C6H8N2O2 (P-1): theory against experiment

Volume: calculated: r2SCAN+rVV10 8.28 Å³/atom | measured: 8.79 Å³/atom (150 K, diffraction)